DFT results

We ran PET-OMat-S (machine-learned potential) on Al2InN2As (space group P3m1) (remark: without LO-TO splitting) and found that its highest zone-center phonon is 691 cm-1.
We ran SevenNet-0 (machine-learned potential) on SnSi3Ge4 (space group I-42m) (remark: without LO-TO splitting) and found that its highest zone-center phonon is 335 cm-1.
When half-Heusler TiCoAs (space group F-43m) (at 10 GPa) is calculated with PBEsol (remark: without LO-TO splitting), the highest zone-center phonon is 322 cm-1.
When B2 ruthenium aluminide (space group Pm-3m) (-2.4% biaxial strain in the (001) plane) is calculated with revTPSS (remark: without LO-TO splitting), the highest zone-center phonon is 350 cm-1.
When Bi5Sb3Se12 (space group Pm) is calculated with GFN1-xTB (tight binding) (remark: without LO-TO splitting), the highest zone-center phonon is 239 cm-1.
When VWO4 (space group P21/c) is calculated with PET-OMat-S (machine-learned potential) (remark: without LO-TO splitting), the highest zone-center phonon is 899 cm-1.
Experimentally, unstrained BaTiO3 (Amm2) has a highest zone-centre phonon of 532 cm⁻¹ (Raman scattering). When BaTiO3 (space group Amm2) (+2.4% biaxial strain in the (100) plane, other dimensions held) is calculated with PBE (remark: without LO-TO splitting), the highest zone-center phonon is 588 cm-1.
We ran PET-OMat-S (machine-learned potential) on In2AlY3N6 (space group P31m) (remark: without LO-TO splitting) and found that its highest zone-center phonon is 646 cm-1.
When Hg5SSe4 (space group I-4m2) is calculated with Stillinger-Weber (force field) (remark: without LO-TO splitting), the highest zone-center phonon is 336 cm-1.
When Cd3SrF8 (space group Pm-3m) (at 4 GPa) is calculated with PBEsol (remark: without LO-TO splitting), the highest zone-center phonon is 407 cm-1.
When C11b AlCr2 (space group I4/mmm) is calculated with r²SCAN (remark: without LO-TO splitting), the highest zone-center phonon is 405 cm-1.
When CaZrNi6B (space group P4mm) is calculated with PET-OMat-S (machine-learned potential) (remark: without LO-TO splitting), the highest zone-center phonon is 483 cm-1.
We ran rev-vdW-DF2 on ZrPtS2Se2 (space group P-3m1) (remark: without LO-TO splitting) and found that its highest zone-center phonon is 322 cm-1.
We ran PBEsol on NiAs-type NiTe (space group P63/mmc) (-1.5% biaxial strain in the (0001) plane, other dimensions held) (remark: without LO-TO splitting) and found that its highest zone-center phonon is 221 cm-1.
We ran LAK on Ca2AuN (space group Fm-3m) (remark: without LO-TO splitting) and found that its highest zone-center phonon is 232 cm-1.
When unstrained TiO2 (rutile, P42/mnm) is measured, the highest zone-centre phonon is 826 cm⁻¹ (B2g, highest Raman-active mode). We ran PBE on rutile titanium dioxide (-1.2% uniaxial strain along [001]) (remark: without LO-TO splitting) and found that its highest zone-center phonon is 771 cm-1.
Experiment gives unstrained BaF2 (fluorite, Fm-3m) a highest zone-centre phonon of 240.9 cm⁻¹ (single crystal, 300 K, Raman spectroscopy). We ran PET-OMat-S (machine-learned potential) on barium fluoride (BaF2) (space group Fm-3m) (on the lattice of SrF2) (remark: without LO-TO splitting) and found that its highest zone-center phonon is 329 cm-1.
In experiments on unstrained CdCO3 (R-3c), the highest zone-centre phonon is 1393 cm⁻¹ (powder, Raman at ambient conditions). We ran PBE on otavite (CdCO3) (space group R-3c) (-1.2% biaxial strain in the (10-10) plane) (remark: without LO-TO splitting) and found that its highest zone-center phonon is 1362 cm-1.
When WSnO5 (space group Pm) is calculated with PBEsol (remark: without LO-TO splitting), the highest zone-center phonon is 877 cm-1.
When SnWCoBaO6 (space group F-43m) is calculated with SevenNet-l3i5 (machine-learned potential) (remark: without LO-TO splitting), the highest zone-center phonon is 777 cm-1.
When In2O3 (R-3c) is measured, the highest zone-centre phonon is 590 cm⁻¹ (the highest Raman-active mode, of Eg symmetry, at room temperature, by Raman scattering, on a powder). When rh-indium oxide (+3% shear strain between [1-100] and [0001]) is calculated with r2SCAN+D3(BJ) (remark: without LO-TO splitting), the highest zone-center phonon is 622 cm-1.
We ran PBE on hcp silver (remark: without LO-TO splitting) and found that its highest zone-center phonon is 168 cm-1.
We ran AM05 on lithium nitride (Li3N) (space group P6/mmm) (+1% biaxial strain in the (0001) plane) (remark: without LO-TO splitting) and found that its highest zone-center phonon is 692 cm-1.
When tetragonal BiOBr (space group P4/nmm) (+1.5% uniaxial strain along [100]) is calculated with r2SCAN+D3(BJ) (remark: without LO-TO splitting), the highest zone-center phonon is 469 cm-1.
We ran PBE on B2 AgSc (space group Pm-3m) (remark: without LO-TO splitting) and found that its highest zone-center phonon is 158 cm-1.
We ran PET-OMat-S (machine-learned potential) on fluorite-type nickel disilicide (remark: without LO-TO splitting) and found that its highest zone-center phonon is 300 cm-1.
When NiCo2FeB2 (space group Cm) is calculated with PET-OMat-S (machine-learned potential) (remark: without LO-TO splitting), the highest zone-center phonon is 516 cm-1.
When Si5GeSb8 (space group Pm) is calculated with PET-OMAD-S (machine-learned potential) (remark: without LO-TO splitting), the highest zone-center phonon is 339 cm-1.
We ran EAM (force field) on Al4CuTi (space group Cmme) (remark: doubtful: it relaxed to a cell whose proportions differ from the given one's by over 8%; without LO-TO splitting) and found that its highest zone-center phonon is 349 cm-1.
When Heusler TiFe2Sn (space group Fm-3m) (-1.6% biaxial strain in the (001) plane) is calculated with r²SCAN (remark: without LO-TO splitting), the highest zone-center phonon is 293 cm-1.
When GaAs (P63mc) is measured, the highest zone-centre phonon is 267 cm⁻¹ (nanostructure, Raman scattering at room temperature). When gallium arsenide (GaAs) (space group P63mc) (on the lattice of GaP) is calculated with PBE+D4 (remark: without LO-TO splitting), the highest zone-center phonon is 309 cm-1.
When magnesium germanium nitride (MgGeN2) (space group R3m) is calculated with PBEsol (remark: without LO-TO splitting), the highest zone-center phonon is 820 cm-1.